{"formula": "Rb2PdSSe", "sg": "Cmc21", "case": "(100) surface, 7.4 Å film", "xc": "HISS", "ionisation energy [eV]": 3.12}
{"formula": "Al3B2P5", "sg": "No. 160", "case": "substitutional Pb impurity at the Al site (site 2 of 3), 1 in 9", "xc": "HSE06", "remark": "doubtful: it includes the strain energy of another functional's geometry", "substitutional energy [eV]": 3.68}
{"formula": "M-yttrium tantalate", "sg": "No. 15", "case": "substitutional Mn impurity at the Ta site, 1 in 4", "xc": "PBEsol+U", "total spin moment ms of the cell [μ_B]": 2, "largest atomic spin magnetic moment [μ_B]": 2.014}
{"formula": "AgCuSn", "sg": "No. 139", "xc": "HSE06", "remark": "doubtful: it includes the strain energy of another functional's geometry", "ΔHf [eV per atom]": 0.05}
{"formula": "C54 titanium disilicide", "experiment": "a = 4.8, b = 8.27, c = 8.55 Å (quoted from Rosenkranz and Frommeyer, on the paper's own axes)", "xc": "r2SCAN", "a [Å]": 4.779, "cell length b [Å]": 8.225, "cell parameter along the c axis [Å]": 8.523}
{"formula": "Zr10Ti2PdIn3", "sg": "P4mm", "case": "middle pair", "xc": "r2SCAN+SOC", "electronic density of states near the Fermi level (within about 0.4 eV) [states/eV per atom]": 1.064}
{"formula": "Ga2Se2Te", "sg": "No. 109", "case": "substitutional Sb impurity at the Te site, 1 in 6", "xc": "r2SCAN+D4", "substitutional energy [eV]": 1.26}
{"formula": "Ba2Ag", "sg": "No. 164", "case": "(10-10) slab, 4.1 Å film", "xc": "r2SCAN+SOC", "electronic density of states near the Fermi level (within about 0.2 eV) [states/eV per atom]": 1.858}
{"formula": "CdS", "sg": "Cm", "experiment": "CdS (hexagonal, P63mc): band gap = 2.42 eV", "xc": "LDA", "calculated maximum gap around the Fermi energy [eV]": 0.857, "calculated energy of the lowest unoccupied state relative to the highest occupied state [eV]": 0.857}
{"formula": "Mo6BiSe8", "sg": "No. 148", "case": "substitutional P impurity at the Se site (4-fold site), 1 in 16", "xc": "PBEsol", "substitutional energy [eV]": 0.63}
{"formula": "Sc3Rh2Pt", "sg": "No. 123", "xc": "r2SCAN+SOC", "calculated energy gap [eV]": 0.00}
{"formula": "TaCu2Al", "sg": "No. 99", "case": "(110) slab, 8.0 Å film", "xc": "r2SCAN+SOC", "surface energy per unit area [J/m2]": 2.07}
{"formula": "Ti2Ni2Sn", "sg": "No. 136", "case": "(100) slab, 10.1 Å film", "xc": "r2SCAN", "mean nearest-neighbour distance [Å]": 2.483, "slab thickness d between the centres of the outermost atoms [Å]": 8.874, "smallest interatomic separation [Å]": 2.355}
{"formula": "AcScO3", "sg": "No. 74", "case": "substitutional Sr impurity at the Ac site, 1 in 8", "xc": "OFR2", "remark": "doubtful: it includes the strain energy of another functional's geometry", "substitutional energy [eV]": 3.58}
{"formula": "GaAl2P3", "sg": "P3m1", "case": "neutral P vacancy (next to 4 Al), 24-atom cell", "xc": "r2SCAN", "remark": "doubtful: the k-mesh, or the interpolation on it, may be too coarse", "total spin moment ms of the cell [μ_B]": 1.001, "largest atomic spin magnetic moment [μ_B]": 0.071}
{"formula": "Pd2Au6Al", "case": "(100)-cut slab, about 14 Å thick (on the ordered crystal's own axes), with Pt for the outermost Au", "xc": "PBEsol", "work function Φ [eV]": 5.24}
{"formula": "Na2B2Se7", "sg": "No. 2", "case": "neutral O in an interstitial position, 44-atom cell, from the pure elements", "xc": "MACE-MPA-0+D3(BJ) (machine-learned potential)", "formation energy E_f [eV]": -1.66}
{"formula": "InGaN2", "sg": "Cc", "case": "neutral Cu interstitial, 32-atom cell", "xc": "r2SCAN", "largest displacement of a host atom [Å]": 0.615}
{"formula": "Ni3AgAl4", "sg": "No. 123", "xc": "BEEF-vdW", "electronic density of states near the Fermi level (within about 0.4 eV) [states/eV per atom]": 0.351}
{"formula": "chalcopyrite ZnSnAs2", "sg": "I-42d", "case": "In substituting for Zn, 1 in 8", "xc": "AM05", "remark": "doubtful: it includes the strain energy of another functional's geometry", "substitutional energy [eV]": 0.24}
{"formula": "TaSe3", "sg": "P21/m", "xc": "r2SCAN", "electronic density of states near the Fermi level (within about 0.4 eV) [states/eV per atom]": 0.169}
{"formula": "ordered WSe0.5Te1.5", "sg": "No. 8", "case": "2D slab, 3 layers", "xc": "HSEsol", "remark": "doubtful", "E_vac − E_CBM [eV]": 3.49}
{"formula": "PtCuTe4", "sg": "No. 10", "case": "neutral Te vacancy (next to 1 Cu and 2 Pt), 48-atom cell, from the pure elements", "xc": "PBEsol", "formation energy E_f [eV]": 1.47}
{"formula": "Zr2TiPtS8", "sg": "No. 10", "xc": "HSE06+D3", "mean interatomic distance between zirconium and its 6 nearest neighbouring atoms [Å]": 2.534}
{"formula": "CaMnNiP2", "sg": "No. 119", "xc": "MACE-MPA-0 (machine-learned potential)", "ΔHf [eV per atom]": -0.83}
{"formula": "UB2 (uranium diboride)", "sg": "No. 191", "case": "neutral C in an interstitial position, 36-atom cell, U-rich", "xc": "HSE06", "remark": "doubtful: it includes the strain energy of another functional's geometry", "formation energy E_f [eV]": 3.46}
{"formula": "Ta4WCr", "sg": "P4/mmm", "case": "(110) surface, 9.0 Å film", "xc": "PBEsol", "electronic density of states near the Fermi level (within about 0.2 eV) [states/eV per atom]": 0.980}
{"formula": "Sc2IrCu", "sg": "P4/mmm", "case": "neutral Ir vacancy, 32-atom cell, from the pure elements", "xc": "r2SCAN+rVV10", "formation energy E_f [eV]": 2.69}
{"formula": "Ti2RhC", "sg": "No. 166", "xc": "SevenNet-0 (machine-learned potential)", "incompressibility [GPa]": 176}
{"formula": "NaO3 (sodium ozonide)", "sg": "No. 44", "case": "(010) slab, 10.8 Å film", "xc": "HSE03", "calculated energy gap [eV]": 0.00}
{"formula": "Zr4PdPt3Ge4", "sg": "Pm", "xc": "MACE-MPA-0 (machine-learned potential)", "aggregate shear-wave velocity VS [km s⁻¹]": 2.717, "Debye temperature from elastic wave velocities [K]": 348.8}
{"formula": "Rh2InSn", "sg": "No. 139", "case": "(100) slab, 8.7 Å film", "xc": "SCAN+rVV10", "surface energy per unit area [J/m2]": 1.14}